Simulation summary

## Ta<sub>2</sub>RuN<sub>3</sub> (P3, #143)
r²SCAN results
mass density: 12.37 g cm⁻³
average distance from each atom to its closest neighbor: 2.066 Å
lattice parameter a: 5.183 Å
c lattice constant: 5.830 Å
d<sub>avg</sub> (Ru site to first-shell neighbours): 2.141 Å

## Sn<sub>2</sub>PbSeTe<sub>2</sub> (P3m1, #156)
SevenNet-0 (machine-learned potential) results
atomic volume: 32.0 Å³/atom

## zirconium oxide (P4<sub>2</sub>/nmc, #137)
DFT-LDA results
calculated band-gap energy: 3.93 eV
observed: band gap 5.8 eV (tetragonal)

## Nb<sub>4</sub>CP<sub>3</sub> (Pmmm, #47)
GGA-PBE results
DOS near E<sub>F</sub> (about ±0.2 eV): 0.574 states/eV per atom

## Zr<sub>2</sub>MoN<sub>3</sub> (P-3m1, #164)
PET-OMat-S (machine-learned potential) results
atomic volume: 11.4 Å³/atom

## magnesium metaniobate (P4<sub>2</sub>/mnm, #136)
HSE06@PBE results
calculated smallest direct gap: 4.160 eV
observed: MgNb2O6 (Pbcn): optical gap 4.2 eV (single crystal, 15 K, optical absorption edge)

## BST 50/50 (I4mm, #107), biaxial ε<sub>∥</sub> = +1%, (100) plane
GGA-PBEsol results
c lattice constant: 8.044 Å
mass density: 5.533 g cm⁻³
average distance from each atom to its closest neighbor: 2.079 Å
min. Ti–1NN distance: 1.852 Å
distance from titanium to the furthest atom in its first coordination sphere: 2.171 Å
strain along the (100) plane normal: -0.569 %

## ErNi4B (erbium nickel boride) (P6/mmm, No. 191)
GGA-PBE results
remark: 4f levels left out
calculated E<sub>CBM</sub> − E<sub>VBM</sub> over the mesh k-points only (may exceed the true E<sub>g</sub>, taken as 0 if below 0.1 eV): 0.00 eV

## SnSSe (C2), C2 order
r²SCAN results
atomic volume: 30.8 Å³/atom

## ScPb<sub>2</sub>PS<sub>6</sub> (Fm-3m, #225)
GGA-PBEsol results
mass density: 5.535 g cm⁻³
average distance from each atom to its closest neighbor: 2.462 Å
lattice parameter a: 9.357 Å
average P-site bond length (6 nearest neighbors): 2.220 Å

## InB<sub>2</sub>N<sub>3</sub> (Cmc2<sub>1</sub>, #36)
GGA-PBEsol results
atomic volume: 8.3 Å³/atom

## CaLiSi (P4/nmm, #129)
r²SCAN results
DOS near E<sub>F</sub> (about ±0.2 eV): 0.434 states/eV per atom

## holmium nickel oxide (Pnma, #62)
PBE+U results
lattice parameter a: 5.604 Å
length of lattice vector b: 7.459 Å
c lattice constant: 5.195 Å
observed: a = 5.51, b = 7.425, c = 5.181 Å (diffraction, on the paper's own axes)

## rubidium hydroxide (Cmcm, #63), +1.5% shear, axes [010] and [001]
GGA-PBE results
electron effective mass: 0.48 m_0

## L12 Nb<sub>3</sub>Si
vdW-DF-C09 results
DOS near E<sub>F</sub> (about ±0.2 eV): 1.023 states/eV per atom
Fermi velocity averaged over the Fermi surface: 3.351 10⁵ m/s

## SrHfBi2Sb2 (Aem2)
PET-MAD-S 1.6 (machine-learned potential) results
atomic volume: 30.1 Å³/atom

## ordered Ge<sub>0.75</sub>Si<sub>0.25</sub>O<sub>2</sub> (P2/m, #10), biaxial ε<sub>∥</sub> = +2%, (100) plane
r²SCAN results
lattice parameter a: 4.266 Å
length of lattice vector b: 2.883 Å
c lattice constant: 8.902 Å
mass density: 5.671 g cm⁻³
average distance from each atom to its closest neighbor: 1.850 Å
min. Si–1NN distance: 1.787 Å

## ordered MoSe<sub>1.5</sub>Te<sub>0.5</sub> (P-3m1, #164)
PBE+D3(BJ) results
lattice parameter a: 3.331 Å
c lattice constant: 25.95 Å
mass density: 7.411 g cm⁻³
average distance from each atom to its closest neighbor: 2.561 Å

## nickel monoxide (P4<sub>2</sub>/mmc, #131)
SevenNet-0 (machine-learned potential) results
frequency of the lowest Γ-point optical mode (negative values denote imaginary frequencies): -270.2 cm^-1

## Ruddlesden-Popper distrontium stannate (I4/mmm, #139), biaxial ε<sub>∥</sub> = -0.5%, (001) plane
PBEsol+D3 results
electron effective mass: 0.35 m_0

## ordered Hf<sub>0.5</sub>Ti<sub>0.5</sub>Ge (Cmmm, #65)
PET-OMAD-S (machine-learned potential) results
atomic volume: 17.0 Å³/atom

## Hg3SSeTe (P3m1), biaxially strained by +1.6% in the (0001) plane
PBE0 results
remark: doubtful: the k-mesh, or the interpolation on it, may be too coarse
calculated band-gap energy: 0.66 eV

## MnFeNi<sub>2</sub> (Imm2, #44), +1.5% equibiaxial strain in (001), other strain components zero
GGA-PBEsol results
average distance from each atom to its closest neighbor: 2.467 Å
min. Mn–1NN distance: 2.461 Å
distance from manganese to the furthest atom in its first coordination sphere: 2.515 Å

## rock-salt TlBr (Fm-3m), +2.4% uniaxial strain along [001], other dimensions held
GW (G0W0 from LDA) results
calculated smallest direct gap: 3.247 eV
observed: unstrained TlBr (Pm-3m): smallest direct gap 3.05 eV (optical)